First-principles data

PET-OMat-S+D3(BJ) (machine-learned potential) predicts that GeSi4C5 [R3m] has a ΔEf of -0.18 eV per atom. PBEsol predicts that Sn3Ge3Pb4 [R3m] has a ΔEf of 0.22 eV per atom. SevenNet-l3i5 (machine-learned potential) predicts that CoPtSi2 [Pmn21] has a ΔEf of -0.60 eV per atom. LDA gives CaAuSb [P63mc] a ΔEf of -0.90 eV per atom. PBEsol gives B2 CoHf [Pm-3m] (remark: not the ground state) a ΔEf of -0.37 eV per atom. In the lab, it shows a formation enthalpy of -95 kJ/mol, or -0.4923 eV/atom (experimental value quoted from Guo and Kleppa). r2SCAN+rVV10 predicts that PbGe3O8 [P2/m] has a ΔEf of -1.60 eV per atom. LDA gives CaTa2O6 [C2/m] (remark: doubtful: it includes the strain energy of another functional's geometry) a ΔEf of -3.31 eV per atom. SevenNet-l3i5 (machine-learned potential) predicts that CaCuF4 [P21/c] has a ΔEf of -2.74 eV per atom.